First-principles data

Calculations on B2 MgAu (Pm-3m) (-1.6% uniaxial strain along [001]) with DFT-PBEsol (remark: without LO-TO splitting) yield a top zone-centre optical mode of 206 cm⁻¹. With PET-MAD-S 1.6 (machine-learned potential), we obtain for TaRuGe (P4/nmm) (remark: without LO-TO splitting) a top zone-centre optical mode of 268 cm⁻¹. Experimentally, ZnO (P63mc) has a highest zone-centre phonon of 552 cm⁻¹ (the silent B1 mode, at 10 K, by inelastic neutron scattering, on a single crystal). Calculations on ZnO (F-43m) with DFT-PBE (remark: without LO-TO splitting) yield a top zone-centre optical mode of 364 cm⁻¹. Calculations on Be2HgP2 (P-3m1, trigonal) with PET-MAD-S 1.6 (machine-learned potential) (remark: without LO-TO splitting) yield a top zone-centre optical mode of 468 cm⁻¹.